HSE predicts that BaRh2Sn2 (I4/mmm) (remark: without LO-TO splitting) has a highest-frequency Γ mode without LO–TO splitting of 224 cm-1.
HSE predicts that CaAuSb (P63mc) (-2.4% [1-100] uniaxial strain) has a volume per atom of 25.0 Å^3/atom. When unstrained CaAuSb (P63/mmc) is measured, the volume is 23.85 Å³/atom (diffraction).
revTPSS gives In2BNP2 (Cm) (-1.5% [001] uniaxial strain) a density of states within about 0.2 eV of the Fermi energy of 0.042 states/eV per atom.
GGA-PBEsol gives Nb6PdRh (Pm-3) a longitudinal sound speed in the polycrystalline material of 5.817 km s⁻¹, a S-wave velocity of the polycrystalline material of 2.946 km s⁻¹ and an elastic Debye temperature θ_D of 384.4 K.